Computed values

| Crystal | Symmetry | Method | Formation energy [eV/atom] | observed |
|---|---|---|---|---|
| zircon-type ScAsO4 | I41/amd | r2SCAN | -2.46 | - |
| Li2Si2O5 | Ccc2 | r2SCAN | -2.83 | formation enthalpy -2560 kJ/mol (powder, 298.15 K, hydrofluoric acid solution calorimetry) |
| GeAs4Se8 | F-43m | r2SCAN+rVV10 | -0.13 | - |
| Th2V2O9 | Cmce | r2SCAN+U | -3.24 | - |
| RbZr4O2N3 | R-3m | r2SCAN | -2.22 | - |
| Rb2ZnGeSe4 | I-42m | HSEsol | -0.92 | - |
| Mg4Ni3Pt9 | Pm-3m | r2SCAN | -0.48 | - |
| NaBe4TaO7 | P6_3mc | r2SCAN | -2.93 | - |